MgB$_2$ in Cmmm, #65 by PBE => lattice parameter a 3.075 Å, b-axis length 5.325 Å, c 3.519 Å, density ρ 2.647 g cm⁻³, nearest-neighbor distance averaged over all atoms 2.014 Å, avg. distance from Mg to its 12 NNs 2.499 Å [experiment: MgB2 (P6/mmm): density 2.57 g/cm³]
TaSSe, two-dimensional structure by PBEsol => lattice parameter a 3.387 Å, b-axis length 5.859 Å, thickness d from the bottommost to the topmost atom 3.349 Å
Y$_2$PCl$_3$ in P4/mmm, #123, substitutional S on the P site, 1 in 4 by PBEsol => lattice parameter a 5.456 Å, c 5.228 Å, average distance from the dopant site to its 4 nearest neighbors 2.769 Å, volume change per atom -0.608 %
ordered Sc$_{0.25}$In$_{0.75}$N in Pm, #6 by r²SCAN => lattice parameter a 5.647 Å, b-axis length 3.548 Å, c 6.128 Å, interaxial angle β in the conventional cell 90.03 degrees
YGaAlN$_3$ in Imm2, #44 by PBEsol => lattice parameter a 3.075 Å, b-axis length 4.587 Å, c 9.241 Å, density ρ 5.799 g cm⁻³, nearest-neighbor distance averaged over all atoms 2.083 Å, avg. distance from Ga to its 6 NNs 2.205 Å
ZrTiN in Cmmm by PBE => lattice parameter a 7.029 Å, b-axis length 7.677 Å, c 3.175 Å, density ρ 5.935 g cm⁻³, nearest-neighbor distance averaged over all atoms 2.158 Å, minimum distance between any two atoms 2.113 Å
argutite (GeO$_2$) by r²SCAN => lattice parameter a 4.414 Å, c 2.878 Å, density ρ 6.197 g cm⁻³, nearest-neighbor distance averaged over all atoms 1.881 Å, minimum distance between any two atoms 1.881 Å [experiment: a = 4.397, c = 2.862 Å (diffraction), density 6.2777 g/cm³ (rutile, 298 K, X-ray density)]
PbAlS$_2$F in P4/mmm, #123 by PBEsol => lattice parameter a 4.788 Å, c 3.762 Å